{"formula": "antifluorite K2Se", "sg": "Fm-3m", "case": "on the lattice of K2S", "xc": "GW (G0W0@PBEsol)", "theoretical smallest direct gap [eV]": 4.242}
{"formula": "GaSrSiH", "sg": "P3m1", "case": "in the unit cell of BaGaSiH", "xc": "HSE06@PBE", "theoretical smallest direct gap [eV]": 1.518}
{"formula": "gallium aluminum antimonide Ga2AlSb3", "sg": "P3m1", "xc": "HSE06@PBE", "theoretical smallest direct gap [eV]": 0.900}
{"formula": "diamond cubic Si", "sg": "Fd-3m", "xc": "HSE06@PBE", "theoretical smallest direct gap [eV]": 3.299, "measured": "smallest direct gap 3.4 eV (300 K)"}
{"formula": "tetragonal CsAuCl3 perovskite", "sg": "I4/mmm", "xc": "DFT-PBEsol", "remark": "doubtful", "theoretical smallest direct gap [eV]": 0.611}
{"formula": "zinc-blende GaP", "sg": "F-43m", "xc": "DFT-HSE06", "theoretical smallest direct gap [eV]": 2.899, "measured": "smallest direct gap 2.78 eV (298 K, at zone centre)"}
{"formula": "GaBP2", "sg": "P-4m2", "case": "-1.5% equibiaxial strain in (001)", "xc": "B3PW91", "theoretical smallest direct gap [eV]": 1.941}
{"formula": "zinc-blende CdTe", "sg": "F-43m", "case": "+1.5% biaxial strain in the (001) plane", "xc": "HSE06@PBE", "theoretical smallest direct gap [eV]": 1.347, "measured": "unstrained CdTe (sphalerite, F-43m): band gap 1.5 eV (at Γ)"}
{"formula": "yttrium oxysulfide", "sg": "P-3m1", "case": "in the unit cell of La2O2S", "xc": "GW (G0W0@PBE)", "theoretical smallest direct gap [eV]": 4.024}
{"formula": "ordered Mg0.5Cd0.5S", "sg": "P3m1", "case": "in the unit cell of MgCdSe2", "xc": "HSE06@PBE", "theoretical smallest direct gap [eV]": 2.406}
{"formula": "indium aluminum phosphide InAl2P3", "sg": "P3m1", "xc": "DFT-HSE06", "theoretical smallest direct gap [eV]": 2.812}
{"formula": "wurtzite boron phosphide", "xc": "DFT-r2SCAN", "theoretical smallest direct gap [eV]": 2.941, "measured": "BP (F-43m): smallest direct gap 4.25 eV (film, photo- and electroreflectance)"}